rhombohedral Hf3N2 (R3m), +0.75% (0001) biaxial strain / DFT-PBE / cell length a 3.213 Å / lattice constant c 23.70 Å / mass density 13.25 g/cm3 / nearest-neighbor distance averaged over all atoms 2.256 Å / smallest first-neighbour distance of hafnium 2.238 Å / d_max from Hf to its first coordination shell 2.326 Å
brookite titanium(IV) oxide (Pbca), (001)-plane biaxial strain: -4.5%, cell clamped out of plane / DFT (LDA) / computed E_gap 2.1 eV [experiment: unstrained TiO2 (brookite, Pbca): band gap = 3.0 eV]
tetragonal Ca2Cu6P5 (I4/mmm), -1% (001) biaxial strain / DFT-PBE (remark: doubtful) / strain perpendicular to the (001) plane 0.917 %
MnLaYO4 (I4mm), on the lattice of MgLaYO4 / DFT-PBE / density of states within about 0.2 eV of the Fermi energy 0.382 states/eV per atom / spin polarization near the Fermi level -54.91 % / largest local spin magnetic moment μ_spin 3.445 Bohr magnetons
Zr4V4W3Re (C2/m), -1% uniaxial strain along [100] / PET-OMat-S (machine-learned potential) / volume 17 Å3/atom
trigonal ordered Sn0.5Si0.5C (P3m1), P3m1 configuration, 38% heteroatomic pairs / PET-OMat-S (machine-learned potential) / volume 13 Å3/atom
tetragonal HfZrCu2Si4 (P4mm), -2% (001) biaxial strain / DFT-PBE / volume 15 Å3/atom
monoclinic Ti2PdNiSi4 (Pm) / rSCAN (remark: doubtful) / density of states within about 0.2 eV of the Fermi energy 0.280 states/eV per atom
Hf3ZrO8 (Amm2), +1.6% uniaxial strain along [100], other dimensions held / HSE06@PBE / computed E_gap 6.3 eV
hexagonal CdIn2SiO6 (P-6m2) / RPBE (remark: doubtful: it includes the strain energy of another functional's geometry) / formation enthalpy -1.3 eV per atom
trigonal SiSSe (P3m1) / PBE+D3(BJ) / mh* (harmonic average over directions) 0.567 m₀ / Voigt–Reuss–Hill shear modulus 31.69 GPa / Hill Young's modulus EH 76.91 GPa / C11 182.6 GPa / C12 41.16 GPa
InGa2Al3P6 (Pm) / DFT-PBE / mh* (harmonic average over directions) 0.317 m₀
YLiTi2O6 (Pmn21) / DFT-r2SCAN / volume 11 Å3/atom
Ag5AsBr2 (R-3m) / DFT-r2SCAN / density of states within about 0.2 eV of the Fermi energy 0.158 states/eV per atom
Li5FeGe2O8 (C2) / PBE+U / largest local spin magnetic moment μ_spin 4.230 Bohr magnetons
orthorhombic antimony sulfide bromide (Pnma), +2.4% (100) biaxial strain / PBE0@PBE / computed E_gap 2.9 eV [experiment: unstrained SbSBr (Pnma): optical gap = 2.2 eV (approximate, light absorption)]
Fe2GaAl (P4/mmm) / DFT-PBEsol / density of states at the Fermi level 1.140 states/eV per atom / average vF 2.605 10⁵ m/s / spin polarization near the Fermi level -75.99 % / largest local spin magnetic moment μ_spin 0.755 Bohr magnetons
trigonal LiAgB2Si2 (P-3m1), at 6 GPa / DFT-PBE / volume 13 Å3/atom
trigonal ordered MoS1.5Se0.5 (P3m1) / DFT (LDA) / volume 17 Å3/atom
orthorhombic ditantalum pentoxide (Cmmm), +2% (100) biaxial strain / optB88-vdW / strain-induced change in total energy 16.65 meV/atom / average of the two in-plane principal stresses (tension taken as positive) 9.017 GPa
orthorhombic YbSi (Cmcm), ε_[100] = -0.8%, uniaxial / WC / computed E_gap 0.0 eV
RuCo (R-3m) / DFT-PBEsol (remark: not the ground state) / volume 12 Å3/atom
tetragonal YScInN3 (I4mm) / DFT-r2SCAN / volume 13 Å3/atom
cubic sodium hydride (Fm-3m), uniaxial ε_[001] = +2.4%, ε⊥ = 0 / HSE06@PBE / computed E_gap 4.8 eV
L12 NbRu3 (Pm-3m), at 2.5 GPa / DFT-PBEsol / volume 14 Å3/atom
orthorhombic SnGeSi2O8 (Pmmm) / DFT-PBE / mh* (harmonic average over directions) 1.422 m₀
La2CuVO6 (P4/mmm) / PET-OMat-S (machine-learned potential) / lowest optical phonon frequency at Γ (imaginary shown as negative) -89.53 cm-1
cubic CoNi3Cu8 (Pm-3m) / SevenNet-l3i5 (machine-learned potential) / volume 14 Å3/atom
FeS, sheet / DFT-PBE / computed E_gap 0.0 eV
cadmium(II) telluride, +1% (111) biaxial strain / DFT-PBEsol / volume 34 Å3/atom [experiment: unstrained CdTe (F-43m): volume = 34.01 Å³/atom (diffraction)]
cubic cesium trichlorogermanate / DFT (LDA) / computed minimum vertical band gap 0.326 eV
rhombohedral InAlZnO4 (R3m) / SevenNet-0 (machine-learned potential) / volume 12 Å3/atom